Computed values

We ran r²SCAN+rVV10 on TlNpS₂F in P2₁/m and found that its V/N is 26 Å³ per atom.
We ran r2SCAN on GdBiV₂O₈ in I4̄m2 and found that its V/N is 14 Å³ per atom.
We ran r²SCAN+U+rVV10 on Rb₃NaCr₂Cl₉ in P3̄m1 and found that its V/N is 25 Å³ per atom.
We ran r²SCAN+U+rVV10 on In₄CrCl₇ in C2/m and found that its V/N is 26 Å³ per atom.
When Sc₆BiP₂S₃ in C2/m is calculated with r2SCAN, the V/N is 20 Å³ per atom.
When C6H7N3 (P21/c) is measured, the volume is 9.64 Å³/atom (173 K, diffraction). We ran r²SCAN+rVV10 on C₆H₇N₃ in P2₁/c and found that its V/N is 10 Å³ per atom.
We ran r2SCAN on AgTaO₂(SeO₃) in Pbcm and found that its V/N is 14 Å³ per atom.
When La₂CoIr in Amm2 is calculated with r2SCAN, the V/N is 24 Å³ per atom.
When Ba₂PdUO₆ in C2/m is calculated with r2SCAN, the V/N is 16 Å³ per atom.
We ran r²SCAN+rVV10 on RaHgO2 in R-3m and found that its V/N is 25 Å³ per atom.
We ran r2SCAN on Sr₂Mg₃Ga₂ in C2/m and found that its V/N is 27 Å³ per atom.
When CsFePaO₅ in C2/c is calculated with r²SCAN+U, the V/N is 18 Å³ per atom.